| crystal | space group | system | method | remark | result | experimental value |
|---|---|---|---|---|---|---|
| VIr$_{5}$ | P4/mmm, no. 123 | in the VPt$_{5}$ lattice | HSE06 hybrid DFT | - | density of states within about 0.2 eV of the Fermi level 0.759 states/eV per atom | - |
| TaNbSi$_{4}$ | Cm, no. 8 | - | PET-MAD-S 1.6 (machine-learned potential) | without LO-TO splitting | highest zone-center phonon 405 cm-1 | - |
| Li$_{7}$TaO$_{6}$ | R3, no. 146 | - | DFT (PBEsol) | without LO-TO splitting | highest zone-center phonon 741 cm-1 | - |
| SrAgGaN | P4/nmm, no. 129 | - | optB88-vdW | - | calculated band gap 0.00 eV | - |
| Ba2LaNbO6 | I4/m | - | HISS | - | calculated band gap 5.31 eV | - |
| Cd$_{4}$ZnSeTe$_{4}$ | I$\bar{4}$m2, no. 119 | - | vdW-DF3-opt1 | - | electron effective mass 0.04 m_e | - |
| Na2BaSiSe4 | I-42m | - | vdW-DF-C09 | - | calculated band gap 2.44 eV | - |
| Ag2InCl3 | Immm | - | DFT (PBEsol) | - | mean electronic relative permittivity 5.397; long-wavelength refractive index (mean over directions) 2.323 | - |
| SnSi$_{11}$ | P$\bar{4}$m2, no. 115 | - | r2SCAN meta-GGA | - | calculated band gap 0.47 eV | - |
| NaLaVO$_{4}$ | P4/nmm, no. 129 | - | r2SCAN meta-GGA | not the ground state; without LO-TO splitting | highest zone-center phonon 960 cm-1 | - |
| baddeleyite-type titanium dioxide | P2$_{1}$/c, no. 14 | (001) biaxial strain, ε = +1.5% | HSE06 hybrid DFT | - | volume 9.9 Å³/atom | unstrained TiO2 (P21/c): volume 8.68 Å³/atom (diffraction) |
| Na$_{3}$WO$_{3}$F$_{3}$ | R3, no. 146 | - | SOGGA11 | - | mean electronic relative permittivity 2.261; long-wavelength refractive index (mean over directions) 1.504; birefringence (extraordinary less ordinary index) -0.071 | - |
| MgPbCdSnTe4 | P2/m | - | r2SCAN meta-GGA | - | highest zone-centre vibration of the computed cell 172.8 cm⁻¹; energy of mixing from Pb2CdSnTe4 and Mg2CdSnTe4 in the P2/m structure 8.550 meV/atom | - |
| BaAuSi$_{2}$Ge | I4mm, no. 107 | - | DFT (PBEsol) | - | resistivity at 300 K 17.2 μΩ cm | - |
| HfSnO$_{4}$ | C2/c, no. 15 | +1.5% biaxial (100) strain at constant perpendicular cell length | DD-r2SCANH | - | calculated smallest direct gap 5.650 eV | - |
| TiAgAl$_{6}$ | P4/mmm, no. 123 | - | EAM (force field) | doubtful: the cell is unstable against strain in DFT | bulk modulus 74 GPa | - |
| BaNiSn$_{2}$Ge | I4mm, no. 107 | - | MACE-MPA-0 (machine-learned potential) | - | volume 24.6 Å³/atom | - |
| Sc$_{2}$InAl$_{3}$N$_{6}$ | P$\bar{3}$m1, no. 164 | (0001) biaxial strain, ε = -0.8% | SCAN0 | - | volume 9.7 Å³/atom | - |
| MgSnSe$_{3}$ | R$\bar{3}$, no. 148 | - | DFT (PBEsol) | - | shear modulus (Hill average) 21.18 GPa; Young's modulus (Hill average) 56.71 GPa; elastic constant C11 96.73 GPa; elastic constant C12 50.49 GPa; elastic constant C13 38.86 GPa | - |
| TiNbVBi | I4/mmm | +0.5% biaxial strain in the (100) plane | DFT (PBEsol) | - | density of states within about 0.2 eV of the Fermi level 0.750 states/eV per atom; energy relative to the unstrained cell 0.606 meV/atom; mean in-plane stress, positive in tension 1.122 GPa | - |
| In$_{8}$P$_{7}$As | F$\bar{4}$3m, no. 216 | - | DFT (PBEsol) | - | bulk modulus 65 GPa | - |
| Au$_{2}$TeS | Cmc2$_{1}$, no. 36 | - | r2SCAN meta-GGA | - | density of states within about 0.4 eV of the Fermi level 0.163 states/eV per atom | - |
| SrBi$_{2}$Sc$_{2}$O$_{7}$ | R32, no. 155 | - | DFT (PBEsol) | - | lowest optical phonon at the zone centre (negative if imaginary) -45.51 cm⁻¹; mean electronic relative permittivity 3.876; long-wavelength refractive index (mean over directions) 1.969; birefringence (extraordinary less ordinary index) -0.145 | - |
| SrMg$_{2}$AsP | P3m1, no. 156 | (1,1) superlattice | DFT-LDA | - | electron effective mass 0.37 m_e | - |
| HfGe | P63/mmc | - | TM | - | formation energy -0.69 eV/atom | - |
| magnesium tantalate | P4$_{2}$/mnm, no. 136 | +1.6% strain applied along the [110] axis | DFT (PBEsol) | - | lowest optical phonon at the zone centre (negative if imaginary) 16.93 cm⁻¹ | - |
| TiCuZnIn | F$\bar{4}$3m, no. 216 | - | r2SCAN meta-GGA | - | formation energy -0.06 eV/atom | - |
| MoAg$_{2}$ | R$\bar{3}$m, no. 166 | - | HSE06 hybrid DFT | - | formation energy 0.50 eV/atom | - |
| Sc$_{3}$BiSbTe | C2/c, no. 15 | - | BEEF-vdW | - | density of states within about 0.4 eV of the Fermi level 0.531 states/eV per atom; energy of mixing from Sc3Sb2Te and Sc3Bi2Te in the Immm structure 0.306 meV/atom | - |
| Mg$_{3}$Te$_{2}$S | Cc, no. 9 | (001) biaxial strain, ε = +1.5% | HSE06 hybrid DFT | - | calculated smallest direct gap 2.991 eV | - |
| NiPdZn$_{2}$As$_{2}$ | P$\bar{4}$m2, no. 115 | - | MACE-MPA-0 (machine-learned potential) | - | volume 16.6 Å³/atom | - |
| Ti$_{3}$S | Cmcm, no. 63 | - | DFT (PBEsol) | - | formation energy -0.95 eV/atom | - |